Crystal, Symmetry, System, Method, Remark, Volume [Å³/atom], measured
LuLa4Sc3Si4, C2/m, -0.5% uniaxial strain along [001], PET-OMAD-S (machine-learned potential), -, 24.6, -
AlN₂Nb, P-3m1, -2.4% biaxial strain in the (0001) plane, DFT (PBE), -, 9.4, -
Co₃Fe₄Rh, P4/mmm, -, MACE-MPA-0 (machine-learned potential), -, 12.2, -
InLiO, P4/mmm, -, r2SCAN meta-GGA, -, 13.3, -
Al₇Cu₄Ir, Pmmm, -, DFT (PBE), -, 16.2, -
ordered PbHgS₁.₅Se₀.₅, R3m, -, r²SCAN+rVV10, -, 30.6, -
ErGe₆Mn₆, P6/mmm, -, DFT (PBE), -, 14.5, -
NiRuSi₂, P2₁, -, DFT (PBEsol), -, 12.0, -
lithium hexafluoroarsenate(V), R-3, +1.6% biaxial strain in the (0001) plane, DFT-LDA, "doubtful: the pseudopotential, basis or grid may have caused an error", 10.8, -
Cd₇SSe₂Te₄, Cm, -1.6% biaxial strain in the (001) plane, Stillinger-Weber (force field), -, 30.1, -
ordered Ga₀.₅Al₀.₅Sb, R3m, -1.2% biaxial strain in the (0001) plane, PET-OMAD-S (machine-learned potential), -, 28.3, -
cubic MoO₆Sr₂Zn, -, -1% uniaxial strain along [001], CHGNet 0.3.0+D3(BJ) (machine-learned potential), -, 12.7, unstrained MoO6Sr2Zn (I4/m): volume 12.46 Å³/atom (diffraction)
hexagonal diamond Si, P63/mmc, -1.5% biaxial strain in the (0001) plane, DFT (PBEsol), -, 19.6, "unstrained Si (Fd-3m): volume 20.02 Å³/atom (298 K, diffraction)"
ordered Cd₀.₅Zn₀.₅Te, R3m, -, DFT (PBE), -, 32.8, -
SbSi, P-6m2, -, DFT (PBE), -, 22.1, -
ordered W₀.₅Mo₀.₅Al₅, P312, at 4 GPa, DFT-LDA, -, 14.5, -
alpha-caustic soda, Cmcm, started as P21/m, DFT (PBEsol), -, 10.4, NaOH (P21/m): volume 10.98 Å³/atom (diffraction)
ordered SnZr₀.₅Ti₀.₅O₃, P4/mmm, -, SevenNet-l3i5 (machine-learned potential), -, 13.5, -
ScNbO4, P-4m2, -, MACE-MPA-0 (machine-learned potential), -, 10.9, -
Co4GeSi3, P21, +1.5% uniaxial strain along [001], PET-OMat-S (machine-learned potential), -, 11.3, -
ZnAlC, F-43m, -, PBE+D3, -, 12.2, -
B2 CaHg, -, -, r2SCAN meta-GGA, -, 26.8, -
Mo₃ReS₈, Imm2, -, DFT-LDA, -, 16.7, -
Al₂FeLaO₆, R32, -, MACE-MPA-0 (machine-learned potential), not the ground state, 10.5, -